* monoclinic AuKBr3 (C2/m): HSE calculated smallest direct gap 1.283 eV
* orthorhombic IrCeSb (Pnma), neutral cerium vacancy (VCe), 24-atom supercell, referenced to the pure elements: PET-OMat-S (machine-learned potential) formation energy 3.24 eV
* tetragonal NiYP2 (I-4m2), substitutional arsenic impurity at the phosphorus site (AsP), sublattice concentration 1/18: HSE substitution energy 0.36 eV
* Fe3Al2Si3 (P-1): DD-RSH-CAM calculated widest gap near the Fermi level 0.963 eV, calculated gap between filled and empty levels 0.963 eV; vs experiment: band gap 0.18 eV (polycrystal, Arrhenius plot of resistivity)
* TiAu2Al (P4/mmm), (110) surface, 6.5 Å film: r²SCAN mean distance to the nearest neighbour 2.708 Å, distance between the film's outermost nuclei 4.690 Å, shortest distance between two atoms 2.643 Å
* hexagonal GaPt2La (P63/mmc), (11-20) slab, 10.9 Å thin film: r2SCAN+SOC density of states within about 0.2 eV of the Fermi level 0.474 states/eV per atom
* Ga3Al4P6Sb (R3m), neutral Sb-on-P antisite (site 4 of 6), 42-atom cell, from the pure elements: optPBE-vdW (remark: doubtful: it includes the strain energy of another functional's geometry) formation energy 1.14 eV
* cubic Bi2SnHg (Fm-3m), (110) slab, 8.1 Å thin film: r²SCAN (remark: doubtful) density of states within about 0.2 eV of the Fermi level 0.557 states/eV per atom